First-principles data

Task: estimate the GFN1-xTB (tight binding) result for InGaN2 (P3m1) (-3% biaxial strain in the (11-20) plane).
Answer: mean atomic volume 14.5 Å^3/atom

Q: What does LDA give for KNbO3 (Amm2) (-2% uniaxial strain along [100])?
A: The mean atomic volume is 12.4 Å^3/atom.
Measurements on unstrained KNbO3 (Amm2) find a volume of 12.94 Å³/atom (diffraction).

Task: estimate the PBE result for TiNbBa2O6 (P4/mmm).
Answer: mean atomic volume 13.5 Å^3/atom

Q: What does SevenNet-0 (machine-learned potential) give for cohenite (Fe3C)?
A: The mean atomic volume is 9.5 Å^3/atom.
In experiments on it, the volume is 9.67 Å³/atom (120 K, diffraction).

Q: What does CHGNet 0.3.0 (machine-learned potential) give for CsLaNF (R3m)?
A: The mean atomic volume is 23.0 Å^3/atom.

Q: What does PBEsol give for SiSn (P3m1)?
A: The mean atomic volume is 26.7 Å^3/atom.

Task: estimate the PBE result for wurtzite SiGe (P6_3mc) (ε_biax = +1.6% in the (10-10) plane).
Answer: mean atomic volume 22.7 Å^3/atom

Task: estimate the r2SCAN+D3(BJ) result for SnZnO2 (Pm) (at 16 GPa).
Answer: mean atomic volume 12.3 Å^3/atom

Task: estimate the MACE-MPA-0 (machine-learned potential) result for ThIr2 (Fd-3m).
Answer: mean atomic volume 19.1 Å^3/atom
As measured, ThIr2 (Fd-3m) has a volume of 18.73 Å³/atom (diffraction).

Task: estimate the MACE-MPA-0 (machine-learned potential) result for Pd3IrSi4 (Pm) (under uniaxial strain of -1.5% in the [001] direction).
Answer: mean atomic volume 14.7 Å^3/atom

Q: What does EAM (force field) give for Ni5PtFe2 (Pmmm) (ε_biax = -1% in the (001) plane)?
A: The mean atomic volume is 11.2 Å^3/atom.

Q: What does SevenNet-l3i5 (machine-learned potential) give for C11b CuHf2 (ε_biax = -0.8% in the (001) plane)?
A: The mean atomic volume is 18.6 Å^3/atom.
Experimentally, unstrained CuHf2 (I4/mmm) has a volume of 18.64 Å³/atom (diffraction).

Task: estimate the revPBE result for ZnMgF4 (Cmmm) (ε_biax = -2.25% in the (001) plane).
Answer: mean atomic volume 11.9 Å^3/atom

Task: estimate the r2SCAN+D3(BJ)-ATM result for ZrTaCN (P3m1).
Answer: mean atomic volume 11.8 Å^3/atom

Q: What does MACE-MPA-0 (machine-learned potential) give for NiPdSi2 (Pmn2_1)?
A: The mean atomic volume is 13.5 Å^3/atom.

Q: What does PET-OMat-S (machine-learned potential) give for WBi2O6 (Cmce) (under uniaxial strain of +1% in the [001] direction)?
A: The mean atomic volume is 14.1 Å^3/atom.
Experiment gives unstrained WBi2O6 (Pca21) a volume of 13.55 Å³/atom (diffraction).

Q: What does PBE give for CsMnI3 (P63/mmc)?
A: The mean atomic volume is 42.4 Å^3/atom.
Measurements on it find a volume of 40.42 Å³/atom (diffraction).

Q: What does PBE give for Zn3CdSe4 (Pmm2) (ε_biax = +3.6% in the (100) plane)?
A: The mean atomic volume is 26.2 Å^3/atom.

Q: What does PBEsol give for Sn2Ge3Te5 (C2/m) (ε_biax = +0.5% in the (001) plane)?
A: The mean atomic volume is 28.0 Å^3/atom.

Q: What does PBEsol give for SnBaCO (P3m1) (P = 2 GPa)?
A: The mean atomic volume is 19.7 Å^3/atom.

Q: What does PBE give for NiPdPtFe (Pmmm) (ε_biax = +2% in the (001) plane)?
A: The mean atomic volume is 13.9 Å^3/atom.

Q: What does MACE-MPA-0 (machine-learned potential) give for CaC2-type YC2?
A: The mean atomic volume is 14.0 Å^3/atom.
When it is measured, the volume is 13.95 Å³/atom (diffraction).

Task: estimate the GFN1-xTB (tight binding) result for Ge-II.
Answer: mean atomic volume 19.2 Å^3/atom
Experimentally, Ge (Fd-3m) has a volume of 22.64 Å³/atom (298 K, diffraction).

Q: What does PBEsol give for AgSn2 (I4/mmm)?
A: The mean atomic volume is 22.9 Å^3/atom.